Computed values

Crystal; Space group; Case; Theory; Remark; Result; observed
Co2TaB4; #71; (001) face, 12.4 Å film; HSE06 hybrid DFT; -; work function φ 5.28 eV; -
AuLaO; #129; (101) face, 7.0 Å film; DFT (PBEsol); -; surface formation energy 0.66 J/m2; -
Ca2GeP2; Cmc21; -; HSE06 hybrid DFT; -; electron effective mass 0.30 m_e; -
ordered Sn0.5Ge0.5Se2; #7; neutral Ge self-interstitial, 36-atom cell, from the pure elements; r2SCAN meta-GGA; -; energy of formation 1.37 eV; -
FeTlBr4; #52; (001) face, 15.2 Å film; r2SCAN meta-GGA; not the ground state; largest atomic spin magnetic moment 3.857 Bohr magnetons; -
Sc6RuP2; P31m; -; DFT (PBEsol); -; DOS near EF (about ±0.4 eV) 1.027 states/eV per atom; -
YNiAs; Cmcm; -; r2SCAN meta-GGA; -; DOS near EF (about ±0.4 eV) 0.415 states/eV per atom; -
IrTiO4; #109; (110) face, 4.6 Å film; r2SCAN meta-GGA; -; surface formation energy 1.57 J/m2; -
NbO; Pm-3m; W substituting for Nb, 4.17% W; HSE06 hybrid DFT; -; DOS near EF (about ±0.4 eV) 0.295 states/eV per atom; -
InAl2B2As5; Cm; (010) surface, 5.6 Å film; r2SCAN meta-GGA; -; electron affinity (EA) 4.87 eV; -
Ga2AgPd2Sc; #164; neutral Pd-on-Ag antisite defect, 36-atom cell; DFT (PBEsol); -; DOS near EF (about ±0.4 eV) 0.446 states/eV per atom; -
HgKS; #12; (001) face, 7.1 Å film; optB88-vdW; -; ionization potential 3.37 eV; -
Cu2In2S3Te; C2; -; HSE06 hybrid DFT; -; "calculated largest energy gap near the Fermi level 1.090 eV; calculated HOMO-LUMO gap 1.090 eV"; -
AlCu2Zr5; #139; (100) face, 4.3 Å film; DFT (PBEsol); -; work function φ 3.61 eV; -
Sr3BaSb2O; #107; (100) face, 12.4 Å film; TASK; -; electron affinity (EA) 1.55 eV; -
PdGeSe3; #12; -; r2SCAN+rVV10; -; "absorption edge at α = 10 μm⁻¹ 1.792 eV; reflectance (589 nm) 40.09 %; index of refraction n for 589 nm light 4.107; optical constant k at λ = 589 nm 1.157; index of refraction n for 193 nm light 1.898; optical constant k at λ = 193 nm 1.818"; -
RaHfO3; Pm-3m; neutral Ra vacancy, 35-atom cell; rMS-RPBEl; -; "total magnetic moment per cell 2 Bohr magnetons; largest atomic spin magnetic moment 0.105 Bohr magnetons"; -
CsLiI2; P4/nmm; (001) surface, 10.5 Å film; DFT (PBEsol); -; calculated direct gap Eg,dir 3.976 eV; -
Pd3Ti2; #63; -; r2SCAN meta-GGA; -; "cell parameter a 14.28 angstrom; unit-cell parameter b 4.693 angstrom; cell parameter along the c axis 4.598 angstrom; crystallographic density Dx 8.946 g cm⁻³; average distance from each atom to its closest neighbor 2.625 angstrom; minimum interatomic distance 2.606 angstrom"; a = 14.33, b = 4.64, c = 4.61 Å (diffraction, on the paper's own axes)
PbB4O7; Pmn21; Ga substituting for Pb, 1 in 4; r2SCAN meta-GGA; -; substitution energy 1.64 eV; -
ordered Zr0.625Ti0.375N; #35; neutral Ti monovacancy (site 1 of 2), 32-atom cell; r2SCAN+D3(BJ)-ATM; -; DOS near EF (about ±0.4 eV) 0.326 states/eV per atom; -
ordered WTe0.25S1.75; #6; -; rVV10; -; "DOS near EF (about ±0.4 eV) 0.276 states/eV per atom; ΔE_mix vs. Pmn21 WTe2 and Pmn21 WS2 -4.849 meV/atom"; -
AuGeAs2; I-42d; neutral Ge vacancy, 32-atom cell, from the pure elements; r2SCAN meta-GGA; -; energy of formation 2.16 eV; -
CuAlTe2; I-42d; Nb substituting for Cu, 1 in 8; MACE-MPA-0+D3(BJ) (machine-learned potential); -; substitution energy 2.66 eV; -